r2SCAN, corrected for spin-orbit coupling predicts that CdI2-type magnesium iodide (P-3m1) has a calculated energy gap of 3.88 eV.
BLYP predicts that cotunnite-type PbBr2 (Pnma) has a volume of 60.5 Å³ per atom. Measurements on PbBr2 (Pnma) find a volume of 30.34 Å³/atom (diffraction).
r2SCAN+D4 predicts that alpha-nickel(II) sulfide (P6_3/mmc) has a single-crystal elastic constant C33 of 192 GPa, a single-crystal elastic constant C44 of 45.2 GPa and a single-crystal elastic constant C66 of 58.0 GPa.
DFT (PBE) predicts that tetragonal dicobalt boride (I4/mcm) has a volume of 8.7 Å³ per atom. As measured, Co2B (I4/mcm) has a volume of 8.85 Å³/atom (diffraction).